{"formula": "Ba2PdCu", "sg": "Amm2", "xc": "LDA", "N(E) within ~0.2 eV of E_F [states/eV per atom]": 0.665, "mean Fermi velocity ⟨v_F⟩ [10⁵ m/s]": 4.195}
{"formula": "Sc1 Zr5", "sg": "#189", "xc": "WC", "N(E) within ~0.2 eV of E_F [states/eV per atom]": 0.773}
{"formula": "Ir1 Nb1 Zr2", "sg": "#40", "case": "at the lattice parameters of Ta2NbIr", "xc": "PBEsol", "N(E) within ~0.2 eV of E_F [states/eV per atom]": 0.820}
{"formula": "ZrCuSn", "sg": "P-6m2", "xc": "rSCAN", "N(E) within ~0.2 eV of E_F [states/eV per atom]": 0.414, "total-energy difference E − E_P63mc [meV per atom]": 43.97}
{"formula": "ScLu3Zr2", "sg": "P-62m", "xc": "optB88-vdW", "N(E) within ~0.2 eV of E_F [states/eV per atom]": 1.504}
{"formula": "Ir1 Si2", "sg": "#58", "xc": "HSE06", "N(E) within ~0.2 eV of E_F [states/eV per atom]": 0.233}
{"formula": "Pt1 Ru2", "sg": "#187", "xc": "vdW-DF3-opt1", "N(E) within ~0.2 eV of E_F [states/eV per atom]": 1.048}
{"formula": "Ca1 Sb2 V1", "sg": "#160", "xc": "PBEsol", "remark": "doubtful: it relaxed to a cell whose proportions differ from the given one's by over 8%", "N(E) within ~0.2 eV of E_F [states/eV per atom]": 0.873, "mean Fermi velocity ⟨v_F⟩ [10⁵ m/s]": 2.556, "spin polarisation in the vicinity of the Fermi level [%]": 71.37, "Hill-averaged shear modulus G_H [GPa]": 14.66, "polycrystalline Young's modulus (Hill) [GPa]": 40.57, "elastic constant C11 [GPa]": 65.43}
{"formula": "Hf2 Rh1 Zr1", "sg": "#123", "case": "ε_[110] = -1.6%, uniaxial", "xc": "HSEsol+SOC", "N(E) within ~0.2 eV of E_F [states/eV per atom]": 0.673, "mean Fermi velocity ⟨v_F⟩ [10⁵ m/s]": 4.077, "strain energy per atom [meV per atom]": 2.497, "uniaxial stress (tension positive) [GPa]": -2.534}
{"formula": "FeSi-type PtAl", "case": "(111) biaxial strain, ε_∥ = +1.6%, ε_⊥ = 0", "xc": "PBEsol", "N(E) within ~0.2 eV of E_F [states/eV per atom]": 0.216, "strain energy per atom [meV per atom]": 10.10, "average in-plane stress (σ_xx + σ_yy)/2 (tensile > 0) [GPa]": 6.666}
{"formula": "C1 V4", "sg": "#141", "xc": "HSE06", "N(E) within ~0.2 eV of E_F [states/eV per atom]": 0.314}
{"formula": "cubic BaMoO3", "case": "+1.2% (001) biaxial strain", "xc": "HSE06", "N(E) within ~0.2 eV of E_F [states/eV per atom]": 0.325, "strain energy per atom [meV per atom]": 1.919, "average in-plane stress (σ_xx + σ_yy)/2 (tensile > 0) [GPa]": 2.314}
{"formula": "Al2 Nb1 Ni1", "sg": "#123", "xc": "r²SCAN", "N(E) within ~0.2 eV of E_F [states/eV per atom]": 0.538, "mean Fermi velocity ⟨v_F⟩ [10⁵ m/s]": 4.209, "Hill-averaged shear modulus G_H [GPa]": 90.22, "polycrystalline Young's modulus (Hill) [GPa]": 227.9, "elastic constant C11 [GPa]": 260.4, "elastic constant C12 [GPa]": 108.3}
{"formula": "Nb1 Pt2 Ta1", "sg": "#12", "xc": "LDA", "N(E) within ~0.2 eV of E_F [states/eV per atom]": 0.808}
{"formula": "Ba1 Cu1 Ga1 Ge2", "sg": "#119", "xc": "rev-vdW-DF2", "N(E) within ~0.2 eV of E_F [states/eV per atom]": 0.290}
{"formula": "In", "sg": "I4/mmm", "case": "+0.8% uniaxial strain along [110]", "xc": "optB86b-vdW", "N(E) within ~0.2 eV of E_F [states/eV per atom]": 0.434, "mean Fermi velocity ⟨v_F⟩ [10⁵ m/s]": 15.27, "direction-averaged Drude plasma frequency [eV]": 10.18, "orientation-averaged ρλ product [10⁻¹⁶ Ω m²]": 7.594, "measured": "unstrained In (I4/mmm): plasma energy 10.9 eV (unrestricted Drude plus two-Lorentz fit)"}
{"formula": "CrB-type VB", "case": "ε_[010] = -2.4%, uniaxial", "xc": "r²SCAN", "N(E) within ~0.2 eV of E_F [states/eV per atom]": 0.277, "mean Fermi velocity ⟨v_F⟩ [10⁵ m/s]": 4.035, "strain energy per atom [meV per atom]": 11.05, "uniaxial stress (tension positive) [GPa]": -16.82}
{"formula": "Ag5 Pt1", "sg": "#47", "xc": "LDA", "N(E) within ~0.2 eV of E_F [states/eV per atom]": 0.282}
{"formula": "Ta2HfSi6", "sg": "C222", "xc": "TPSS", "N(E) within ~0.2 eV of E_F [states/eV per atom]": 0.211}
{"formula": "Ge3 Mo1 Pd3 Ti2", "sg": "#38", "xc": "r2SCAN+SOC", "N(E) within ~0.2 eV of E_F [states/eV per atom]": 0.710}
{"formula": "As2 Co1 La1 Ni1", "sg": "#119", "case": "ε_[001] = -2%, uniaxial", "xc": "rMS-RPBEl", "remark": "doubtful: it relaxed to a cell whose proportions differ from the given one's by over 8%", "N(E) within ~0.2 eV of E_F [states/eV per atom]": 0.533, "spin polarisation in the vicinity of the Fermi level [%]": -16.26, "maximum site-projected spin moment [μ_B]": 1.294, "strain energy per atom [meV per atom]": 1.169, "uniaxial stress (tension positive) [GPa]": -0.933}
{"formula": "CrB-type WB", "case": "+1% [001] uniaxial strain, lateral dimensions fixed", "xc": "TM", "N(E) within ~0.2 eV of E_F [states/eV per atom]": 0.394, "mean Fermi velocity ⟨v_F⟩ [10⁵ m/s]": 6.633, "strain energy per atom [meV per atom]": 1.728, "uniaxial stress (tension positive) [GPa]": 5.580}
{"formula": "Fe1 Mn2 Sn3", "sg": "#65", "xc": "LDA", "N(E) within ~0.2 eV of E_F [states/eV per atom]": 0.548, "spin polarisation in the vicinity of the Fermi level [%]": -33.78, "maximum site-projected spin moment [μ_B]": 1.978}
{"formula": "Ag1 Cu1 Fe2 O4", "sg": "#187", "xc": "PBEsol", "N(E) within ~0.2 eV of E_F [states/eV per atom]": 0.848, "spin polarisation in the vicinity of the Fermi level [%]": -90.27, "Hill-averaged shear modulus G_H [GPa]": 23.58, "polycrystalline Young's modulus (Hill) [GPa]": 67.61, "elastic constant C11 [GPa]": 187.6, "elastic constant C12 [GPa]": 171.6}
{"formula": "Ba1 La1 Ni2 Sb2", "sg": "#164", "xc": "LDA", "N(E) within ~0.2 eV of E_F [states/eV per atom]": 0.655}
{"formula": "Ta2CoRu5", "sg": "I4/mmm", "case": "at 6 GPa", "xc": "LDA", "N(E) within ~0.2 eV of E_F [states/eV per atom]": 1.032}
{"formula": "B19 TiPt", "case": "+4.5% [001] uniaxial strain, lateral dimensions fixed", "xc": "HSE06", "N(E) within ~0.2 eV of E_F [states/eV per atom]": 0.714, "mean Fermi velocity ⟨v_F⟩ [10⁵ m/s]": 4.317, "strain energy per atom [meV per atom]": 30.48, "uniaxial stress (tension positive) [GPa]": 13.04}
{"formula": "Ag2 Au4 Cd1 Zn1", "sg": "#139", "case": "+3% [110] uniaxial strain, lateral dimensions fixed", "xc": "r2SCAN+SOC", "N(E) within ~0.2 eV of E_F [states/eV per atom]": 0.285}
{"formula": "As1 Hf1", "sg": "#160", "xc": "OFR2", "N(E) within ~0.2 eV of E_F [states/eV per atom]": 0.214}
{"formula": "Ga1 Si1 V4", "sg": "#123", "xc": "r²SCAN", "N(E) within ~0.2 eV of E_F [states/eV per atom]": 0.703}
{"formula": "Ir5 Pt1", "sg": "#123", "xc": "HSE06", "N(E) within ~0.2 eV of E_F [states/eV per atom]": 0.801}
{"formula": "Re1 Rh2", "sg": "#63", "case": "+2% (010) biaxial strain", "xc": "PBEsol", "N(E) within ~0.2 eV of E_F [states/eV per atom]": 0.670, "strain energy per atom [meV per atom]": 22.27, "average in-plane stress (σ_xx + σ_yy)/2 (tensile > 0) [GPa]": 12.47}